Computed values

Within HSE06, MoSn<sub>2</sub>S<sub>2</sub>Se<sub>4</sub> (P3m1) (at 6 GPa) is found to have a calculated bandgap energy of 0.00 eV.

Within HSE06+D3(BJ), SbPSe (P4/nmm) is found to have a calculated bandgap energy of 0.00 eV.

In2Te3 (I41md) was studied in r2SCANh, where its calculated bandgap energy equals 2.01 eV. Measurements on In2Te3 (high-temperature, sphalerite, F-43m) find a band gap of 1.04 eV (298 K).

Within DD-PBE0, BaClI (C2/m) is found to have a calculated bandgap energy of 6.59 eV.

NaLiZnO<sub>2</sub> (P3m1) (-2.4% uniaxial strain along [0001]) was studied in HSE06, where its calculated bandgap energy equals 3.42 eV.

Within HSE06, Y<sub>2</sub>Pt<sub>3</sub>PdSn<sub>2</sub> (P3m1) is found to have a calculated bandgap energy of 0.00 eV.

α-MoB2 (P6/mmm) (+3% biaxial strain in the (11-20) plane, other dimensions held) was studied in r2SCAN, where its calculated bandgap energy equals 0.00 eV. Experimentally, unstrained MoB2 (hexagonal, P6/mmm) has a band gap of 0 eV (metallic, no gap).

La<sub>4</sub>Ti<sub>3</sub>O<sub>12</sub> (R-3) was studied in HSE06, where its calculated bandgap energy equals 4.63 eV. Measurements on La4Ti3O12 (R-3) find a band gap of 3.95 eV (powder, diffuse reflectance onset).

Within HSE06, Gd<sub>2</sub>Sn<sub>2</sub>O<sub>7</sub> (Fd-3m) (+1.8% shear strain between [110] and [001]) is found to have a calculated bandgap energy of 4.44 eV. Measurements on unstrained Gd2Sn2O7 (Fd-3m) find a band gap of 4.9 eV (experimental value quoted from Pei et al.).

Within WC, Li<sub>2</sub>Ta<sub>2</sub>SeTe<sub>3</sub> (P3m1) is found to have a calculated bandgap energy of 0.54 eV.

AuBr<sub>3</sub> (R-3m) was studied in HSE06, where its calculated bandgap energy equals 0.00 eV.

Within TASK, CsMnBiCl6 (P312) is found to have a calculated bandgap energy of 4.48 eV.

Within HSE06, a two-dimensional crystal of GeSeTe (-1% biaxial strain in its plane) is found to have a calculated bandgap energy of 0.00 eV.

HgZnSeTe (R3m) was studied in HSEsol, where its calculated bandgap energy equals 0.53 eV.

Within sX-LDA, wurtzite-stannite Cu<sub>2</sub>CdGeS<sub>4</sub> (+1.6% uniaxial strain along [001]) is found to have a calculated bandgap energy of 1.77 eV. In experiments on unstrained Cu2CdGeS4 (orthorhombic, Pmn21), the band gap is 2.05 eV.

Within SG4, Hf<sub>2</sub>Nb<sub>3</sub>Te<sub>4</sub> (Cm) (+3.6% shear strain between [001] and [010]) is found to have a calculated bandgap energy of 0.00 eV.